## HgZnTe2 (space group R3m), +2% (11-20) biaxial strain
DFT (PBEsol) results
volume per atom: 32 Å^3/atom

## Ge3Si3N8 (space group P-6), [0001] axis strained uniaxially by +2%
PBE0@PBE results
calculated bandgap energy: 5.3 eV

## SnZn3O4 (space group Cm)
DFT-LDA results
electron effective mass m*: 0.63 m₀

## NiSb2O6 (space group P-31m), lattice parameters set to NiAs2O6 values
DFT-LDA results
calculated bandgap energy: 0.9 eV
observed: NiSb2O6 (tetragonal trirutile, P42/mnm): band gap = 3.2 eV (powder, nanostructure, UV-vis absorption)